DFT results

PBE+rVV10L predicts that a sheet of alpha-GeSe in Pnma (4 layers) has an electron affinity χ of 3.72 eV. In experiments on GeSe (Pnma), the electron affinity is 4.27 eV (ionisation energy less the band gap).
DFT (LDA) predicts that a Cl dopant on a S site (site 2 of 2) in 4H-zinc(II) sulfide in P6$_{3}$mc (doped with 25% chlorine and biaxially strained by +2.4% in the (0001) plane) (remark: doubtful) has a cell spin magnetic moment of 0.000 Bohr magnetons and a largest atomic spin magnetic moment of 0.000 Bohr magnetons.
DFT-PBEsol gives the (111) surface plane of L12 PtFe$_{3}$ in Pm$\bar{3}$m (thickness t = 8.5 Å) (remark: doubtful) an electronic density of states near the Fermi level (within about 0.2 eV) of 1.216 states/eV per atom.
DFT-PBE gives the (100) surface plane of platinum nickel germanide PtNiGe$_{2}$ in Pmn2$_{1}$ (thickness t = 7.3 Å) a mean nearest-neighbour distance of 2.412 angstrom, a slab thickness between the outermost nuclei of 5.704 angstrom and a shortest interatomic distance d$_{min}$ of 2.332 angstrom.